Within PBEsol, RhRuMnGe (F4̄3m, No. 216) is found to have a volume per atom of 13.2 Å³/atom. ordered GaSe₀.₅S₀.₅ (C2/m, No. 12) was studied in PBEsol+D3(BJ) (remark: doubtful: it includes the strain energy of another functional's geometry), where its enthalpy of formation equals -0.60 eV/atom. α-TeO2 (P41212) was studied in r2SCAN, where its orientationally averaged electronic relative permittivity ε_r,∞ equals 5.007, its mean long-wavelength refractive index equals 2.238 and its birefringence Δn (n_e − n_o) equals 0.142. When TeO2 (P41212) is measured, the electronic permittivity is 5.38 (alpha, tetragonal paratellurite, single crystal, along c, 300 K, FT-IR reflectance), the refractive index is 2.26 (at 633 nm) and the size of the birefringence is 0.16 (paratellurite, single crystal, at 589 nm). AlPtS2 (R-3m) was studied in SCAN, where its computed VBM–CBM gap equals 0.00 eV. Within r2SCAN, Li₂LaNaCl₆ (R3, No. 146) (remark: doubtful) is found to have a hole effective mass (harmonic mean over directions) of 1.962 m_e. Within PBEsol, ordered Cs₀.₅K₀.₅CdAs₀.₂₅P₀.₇₅ (Cm, No. 8) (P = 1 GPa) (remark: without LO-TO splitting) is found to have a highest Γ-point phonon frequency of 307 cm^-1. Within HSE06, ordered In₀.₅Al₀.₂₅Ga₀.₂₅P₀.₇₅As₀.₂₅ (Cm, No. 8) (-0.5% (010) biaxial strain) is found to have a computed smallest valence-to-conduction band gap at the same k-point of 1.832 eV. Within PBEsol, Sc2C (R-3m) is found to have an electrical resistivity at 300 K of 37.2 μΩ·cm.